Simulation summary

Calculations on zinc-blende CuCl with r²SCAN+D3 yield a bulk modulus of 60 GPa. When it is measured, the bulk modulus is 39.3 GPa (sphalerite).

With HSEsol, we obtain for CoPS3 (C2/m) a unit cell dimension a of 5.856 Å, a length of lattice vector b of 10.161 Å, a c lattice constant of 6.840 Å and a unit cell parameter beta of 106.83 degrees. Experimentally, it has a = 5.899, b = 10.214, c = 6.666 Å (298 K, synchrotron powder XRD, on the paper's own axes).

Calculations on InGaO3 II with optB86b-vdW yield a ΔEf of -1.86 eV per atom.

With rev-vdW-DF2, we obtain for A15 Cr3Ga (Pm-3n) a ΔEf of -0.04 eV per atom. In experiments on Cr3Ga (Pm-3n), the formation enthalpy is -47.2 kJ/mol (powder, 298 K, direct synthesis calorimetry).

With vdW-DF-cx, we obtain for beta-Mo2N a mean atomic volume of 11.8 Å^3/atom. In experiments on it, the volume is 11.76 Å³/atom (diffraction).

With PBE, we obtain for DyCuGe (P6_3mc) a mean atomic volume of 19.1 Å^3/atom.

With r²SCANh, we obtain for GdAs (Fm-3m) a unit cell dimension a of 5.891 Å. In experiments on it, a = 5.862 Å (298 K).

With r²SCANh, we obtain for Ag8SiS6 (Pna21) a unit cell dimension a of 15.090 Å, a length of lattice vector b of 7.470 Å and a c lattice constant of 10.581 Å. Experimentally, Ag8SiS6 (Pna21) has a = 15.058, b = 7.436, c = 10.541 Å (298 K, powder XRD, on the paper's own axes).